We ran DFT-PBEsol on BAlN2 (No. 115) and found that its compression modulus is 268 GPa.
When B1 sodium bromide is calculated with DFT-PBE, the compression modulus is 19 GPa. As measured, it has a bulk modulus of 19.6 GPa (adiabatic).
When MoPt2-type VPt2 is calculated with DFT-PBEsol, the compression modulus is 282 GPa.
We ran DFT-PBEsol on BeMgZnTe3 (P3m1) and found that its compression modulus is 47 GPa.
When CdPdF6 (No. 148) is calculated with DFT-PBEsol, the compression modulus is 29 GPa.
When CuS2 (Pnnm) is calculated with DFT-PBEsol, the compression modulus is 95 GPa. In experiments on CuS2 (Pa-3), the bulk modulus is 99 GPa (powder, synchrotron X-ray diffraction in a diamond anvil cell to 29.6 GPa).
When rock-salt tin arsenide is calculated with PET-OMat-S (machine-learned potential), the compression modulus is 66 GPa.
When aluminum (pressure: 6 GPa) is calculated with DFT-PBEsol, the compression modulus is 109 GPa. In the lab, Al (Fm-3m) at ambient pressure shows a bulk modulus of 75 GPa (adiabatic).
We ran PET-OMAD-S (machine-learned potential) on NiAs-type PtSn (P63/mmc) (at 6 GPa) and found that its compression modulus is 169 GPa.
We ran PET-OMAD-S (machine-learned potential) on Hf3ScN4 (No. 221) and found that its compression modulus is 242 GPa.
When Be5Pt (No. 216) is calculated with DFT-PBEsol, the compression modulus is 175 GPa.
We ran DFT-PBEsol on PbSi3O8 (No. 71) and found that its compression modulus is 230 GPa.
We ran PET-OMAD-S (machine-learned potential) on Ga4SbP3 (P-43m) and found that its compression modulus is 69 GPa.
We ran DFT-PBEsol on InBPSb (No. 160) (+3% equibiaxial strain in (0001)) and found that its compression modulus is 62 GPa.
We ran DFT-PBEsol on zinc-blende SiGe (F-43m) (-1.5% biaxial strain in the (001) plane) and found that its compression modulus is 88 GPa.
We ran r2SCAN+rVV10 on beta-lead fluoride and found that its compression modulus is 81 GPa. As measured, it has a bulk modulus of 63 GPa (cubic, 296 K, adiabatic).
When TaNbCN (No. 156) is calculated with DFT-PBEsol, the compression modulus is 319 GPa.
When Al2PSb (No. 160) is calculated with PET-OMAD-S (machine-learned potential), the compression modulus is 64 GPa.
We ran DFT-PBEsol on B3As2Bi (No. 156) and found that its compression modulus is 114 GPa.
When AlB2-type ZrB2 (P6/mmm) is calculated with PET-OMAD-S (machine-learned potential), the compression modulus is 221 GPa. When ZrB2 (P6/mmm) is measured, the bulk modulus is 215 GPa (AlB2 type).
When LaScAs2 (No. 123) is calculated with DFT-PBEsol, the compression modulus is 76 GPa.
We ran PET-OMat-S (machine-learned potential) on magnesium aluminate spinel (No. 227) and found that its compression modulus is 180 GPa. Measurements on it find a bulk modulus of 193 GPa (normal spinel, literature compression study).
We ran DFT-PBEsol on HfNi2Ga (Fm-3m) and found that its compression modulus is 179 GPa.
When SnSi5 (No. 119) is calculated with DFT-PBE, the compression modulus is 76 GPa.